Calculated properties

HSE predicts that a neutral vacancy on the Se sublattice (V_Se) (6-fold site) in a sheet of ordered Sc2Se1.5Te1.5 (20-atom supercell) has an electron affinity (EA) of 4.42 eV.

LDA gives the (11-20) surface of F4NaY [R-3m] (7.7 Å slab) an electron affinity (EA) of 1.58 eV.

GGA-PBE predicts that a neutral vacancy on the W sublattice (V_W) in HfO4W [P4/mmm] (24-atom supercell) (remark: doubtful) has a DOS within ~0.4 eV of EF of 0.305 states/eV per atom.

GGA-PBE predicts that GaBAl4N6 [Cm] has a mass density of 3.759 g/cm3, an avg. NN distance rNN of 1.799 Å, a length of lattice vector a of 11.17 Å, a cell length b of 3.060 Å, a c-axis lattice parameter of 7.296 Å and a conventional unit-cell parameter β of 105.0 °.

GGA-PBEsol gives a neutral vacancy on the Al sublattice (V_Al) (site 1 of 4) in Al8C3Si3 [P-1] (28-site supercell, all Δμ = 0 relative to the elemental phases) (remark: doubtful) a formation enthalpy of 0.56 eV.

GGA-PBE predicts that As3Ca2Mg4N [Cm] has a volume of 21.5 A^3/atom.

GGA-PBEsol predicts that a neutral vacancy on the P sublattice (V_P) (site 1 of 6) in triclinic P4Ru (30-atom host supercell, P-rich regime) has a formation enthalpy of 3.53 eV.

PET-OMat-S+D3(BJ) (machine-learned potential) gives a neutral S vacancy in Mo2SSe3 [P3m1] (24-atom cell, from the pure elements) a formation enthalpy of 3.68 eV.

r²SCAN gives the (001) surface of cubic Si2Sr (4.9 Å slab) a vacuum work function of 3.30 eV.

LDA predicts that F substituting for O (F_O) (site 2 of 5) in B-type O3Sc2 [C2/m] (1 of 18 replaced) (remark: doubtful: it includes the strain energy of another functional's geometry) has a substitution energy E_sub of 0.73 eV.

GGA-PBE predicts that the (010) surface of Sr2ZnWO6 [P21/c] (5.7 Å film) has an avg. NN distance rNN of 1.954 Å, an extent of the slab's atomic coordinates along the surface normal of 4.890 Å and a minimum nearest-neighbour distance of 1.797 Å.

PBE0@PBE gives S substituting for Se (S_Se) in cubic Na3SbSe4 (1 of 16 replaced) (remark: doubtful) a calculated largest energy gap near the Fermi level of 2.562 eV.

GGA-PBEsol gives the (110) surface of thortveitite-type In2O7Si2 (5.2 Å slab) a γ_surf of 0.98 J/m².

HSE06@PBE gives a two-dimensional crystal of α-BrHfN (3 ML) a calculated bandgap energy of 3.33 eV.

PBE+D3(BJ) predicts that a two-dimensional crystal of BiS3Sb [C2/m] (1 ML) has an E_vac − E_VBM of 5.90 eV.

GGA-PBEsol predicts that Bi substituting for Co (Bi_Co) in CoMgO2 [R-3m] (14.3% Bi doping) (remark: doubtful) has a DOS within ~0.4 eV of EF of 0.423 states/eV per atom and a spin polarization near EF of -99.88 %.

GGA-PBEsol gives GeH2SnV2 [Pmm2] a volume of 11.3 A^3/atom.

Experimentally, BN (hexagonal (h-BN), P63/mmc) has a smallest direct gap of 6.4 eV (film, 300 K, photocurrent spectroscopy). LDA predicts that a two-dimensional crystal of BN [P-6m2] (1 ML) has a calculated min. direct gap of 4.608 eV.

GGA-PBE predicts that a sheet of AgCrP2Se6 [C2] (1 layer) has a directionally averaged hole effective mass (harmonic mean) of 1.814 m₀ and a maximum local spin moment of 3.107 Bohr magnetons.

GGA-PBEsol gives Al5Ga3In2Sb10 [Pm] a formation energy of -0.09 eV per atom.

GGA-PBE predicts that the (010) surface of As2BaGa2 [P21/c] (5.1 Å slab) has an E_vac − E_VBM of 3.41 eV.

HSE06@PBE predicts that a neutral Si-on-P antisite (site 3 of 3) in a sheet of SiP (36-atom cell) (remark: doubtful) has an E_vac − E_VBM of 5.74 eV.

revPBE predicts that the (001) surface of PtS2 [Pnnm] (5.5 Å slab) has a vacuum work function of 4.90 eV.

revPBE+D3(BJ) gives the (001) surface of rock-salt InN [Fm-3m] (9.3 Å film) a γ_surf of 1.35 J/m².

MACE-MPA-0 (machine-learned potential) gives L10 AgPd a mixing energy relative to Ag and Pd in the Fm-3m structure of -33.86 meV/atom.

vdW-DF2 gives Sr substituting for Y (Sr_Y) (site 3 of 5) in LaO9Y5 [Cm] (10% Sr doping) (remark: doubtful: a missing or small moment may come from starting with too little spin, or none) a total magnetic moment per cell of 0.000 Bohr magnetons and a maximum local spin moment of 0.000 Bohr magnetons.

GGA-PBEsol gives Ir3Pt [Pm-3m] a volume of 14.3 A^3/atom.

When bulk OZn (zinc blende, F-43m) is measured, the band gap is 3.27 eV. HSE06@PBE gives the (110) surface of OZn [F-43m] (9.7 Å slab) a calculated bandgap energy of 2.78 eV.

GGA-PBEsol predicts that Bi substituting for Pb (Bi_Pb) in tetragonal perovskite O3PbTi (12.5% Bi doping) has a length of lattice vector a of 3.895 Å, a c-axis lattice parameter of 4.125 Å, an average distance from the dopant site to its 8 nearest neighbors of 2.546 Å and a relative change in mean atomic volume of -0.565 %.

r²SCAN predicts that a neutral vacancy on the Mg sublattice (V_Mg) in Al2MgO6Ti [P-3m1] (40-atom supercell) (remark: doubtful: the moment doesn't fit the electron count, so bands are partly filled on this k-mesh) has a total magnetic moment per cell of 2.154 Bohr magnetons and a maximum local spin moment of 0.312 Bohr magnetons.

GGA-PBEsol gives neutral antisite Co on the Ni sublattice (Co_Ni) (site 1 of 2) in CoNi3Si8 [Pmmm] (24-atom supercell) an average outward relaxation of the first-neighbor shell around the defect of -0.021 Å and a greatest distance moved by any host atom of 0.025 Å.

r²SCAN predicts that the (100) surface of SeTe2 [C2] (7.2 Å slab) (remark: doubtful: it includes the strain energy of another functional's geometry) has a γ_surf of 0.08 J/m².